First-principles data

(100) LaCuOSe surface (P4/nmm, #129), 4.0 Å thick film / vdW-DF-C09 / theoretical band gap 1.3 eV; vs experiment: bulk LaCuOSe (P4/nmm): band gap 2.8 eV (direct)
InAl$_3$NAs$_3$ (Pmm2, #25) / PBEsol0 / theoretical band gap 1.2 eV
CeOS (P3m1, #156) / HSE06 hybrid DFT / theoretical band gap 0.9 eV
(100) ordered In$_{0.8}$Al$_{0.2}$P surface (Imm2, #44), 4.1 Å thick film / PBE+D3 / theoretical band gap 2.0 eV; vs experiment: In0.8Al0.2P (P63mc): band gap 1.8 eV (nanostructure, 300 K, broad cathodoluminescence peak assigned to the shell)
ordered PbHf$_{0.5}$Zr$_{0.5}$O$_3$ (P4/mmm, #123) / HSE03 / theoretical band gap 3.3 eV
(100) ZrO$_2$ surface (P4$_2$/nmc, #137), 5.4 Å thick film / PBE0@PBE / theoretical band gap 5.1 eV; vs experiment: bulk ZrO2 (tetragonal, P42/nmc): band gap 5.8 eV
(0001) ordered Si$_{0.5}$Ge$_{0.5}$ surface (R$\bar{3}$m, #166), slab thickness 19.4 Å, H-passivated / PBE0@PBE / theoretical band gap 2.0 eV; vs experiment: Si0.5Ge0.5 (alloy, amorphous): optical gap 1.45 eV (film, hydrogenated a-Si,Ge:H, about 50 at.% Ge, glow discharge, Tauc plot)
ordered Al$_{0.5}$Ga$_{0.5}$H$_3$ (Imma, #74) / r2SCAN meta-GGA / theoretical band gap 1.7 eV
ordered Al$_{0.5}$In$_{0.25}$Ga$_{0.25}$Sb (P$\bar{4}$2m, #111) / r2SCAN meta-GGA / theoretical band gap 0.6 eV
monoclinic CsH$_2$PO$_4$ (P2$_1$/m, #11) / revPBE / theoretical band gap 5.3 eV
In2Ga2Sb3P (R3m) / HSE06 hybrid DFT / theoretical band gap 0.0 eV
Cs$_2$PbCdBr$_2$Cl$_4$ (P4/mmm, #123) / HSE06@PBE / theoretical band gap 2.7 eV